Q: What does r²SCAN give for In$_{5}$AlN$_{6}$ (space group Cmmm)?
A: The volume is 12.0 A^3/atom.

Q: What does vdW-DF2 give for ordered WS$_{1.5}$Te$_{0.5}$ (space group P3m1) (-1% uniaxial strain along [11-20])?
A: The volume is 22.2 A^3/atom.

In experiments on CoSn2 (I4/mcm), the volume is 18.42 Å³/atom (diffraction).
Task: estimate the MACE-MPA-0 (machine-learned potential) result for CoSn$_{2}$ (space group Fm-3m).
Answer: volume 19.6 A^3/atom

When unstrained TaS2 (Fmm2) is measured, the volume is 35.06 Å³/atom (diffraction).
Q: What does optB88-vdW give for 4Hb-TaS2 (space group P63/mmc) (-0.5% biaxial strain in the (0001) plane)?
A: The volume is 19.3 A^3/atom.

Task: estimate the PET-OMAD-S+D3(BJ) (machine-learned potential) result for ordered Mg$_{0.4}$Cd$_{0.6}$S (space group R-3m) (-2% biaxial strain in the (10-10) plane).
Answer: volume 17.7 A^3/atom

Q: What does r²SCAN0+SOC give for monoclinic InGaAl4N3P3 (space group Cm, #8) (-1.5% uniaxial strain along [100])?
A: The volume is 15.5 A^3/atom.

Measurements on Ag2Te (P21/c) find a volume of 22.61 Å³/atom (diffraction).
Task: estimate the SOGGA result for Ag2Te (space group P212121).
Answer: volume 21.6 A^3/atom

Task: estimate the PET-OMat-S (machine-learned potential) result for La$_{3}$SbBiAs (space group C2/c).
Answer: volume 33.9 A^3/atom